At the PBE level, ordered In0.5Ga1.5O3 (space group Cm) (-3% uniaxial deformation along [100], cell otherwise fixed) shows a me* of 0.21 m_e.
At the PBE level, Na2TaNbO6 (space group P4/mmm) (-4.5% uniaxial strain along [100]) (remark: doubtful) shows a harmonic mean of the directional hole effective masses of 1.617 m_e.
At the PBE level, Li2ZrTeO6 (space group R3) (-0.8% isotropic strain within the (0001) plane) shows an a of 5.182 Å, a lattice constant c of 14.10 Å, a crystallographic density Dx of 4.992 g/cc, a mean nearest-neighbor separation of 1.966 Å, a shortest Li–neighbor distance in the first coordination shell of 1.991 Å and a maximum first-shell bond length around lithium of 1.999 Å. Measurements on unstrained Li2ZrTeO6 (R3) find a = 5.172, c = 13.847 Å (diffraction).
At the PBEsol level, Na2ScBiSb (space group P4/nmm) (pressure: 1 GPa) shows a volume change of -3.913 %.
According to r²SCAN, InAl2GaP3Sb (space group P1) (with the lattice vectors of InAl2GaAs3Sb) has a computed Eg^dir of 0.756 eV.
According to PBEsol, ordered Hf0.875Zr0.125N (space group P-6m2) has a V/N of 11.4 A^3/atom.
At the PBE level, GaMn (space group Pm-3m) (remark: not the ground state) shows a maximum site-projected spin moment of 2.560 Bohr magnetons.
At the PBE level, alpha-quartz SiO2 (space group P3221) (under uniaxial strain of +3% in the [0001] direction) shows an a of 5.017 Å, a lattice constant c of 5.683 Å, a crystallographic density Dx of 2.416 g/cc, a mean nearest-neighbor separation of 1.626 Å, a shortest O–neighbor distance in the first coordination shell of 1.626 Å and a maximum first-shell bond length around oxygen of 1.629 Å. Measurements on unstrained SiO2 (quartz, P3121) find a density of 2.648 g/cm³ (single crystal, 298 K). Measurements on unstrained SiO2 (α-quartz, P3121) find a = 4.91, c = 5.371 Å (polycrystal, natural mineral in ore, XRD Rietveld refinement).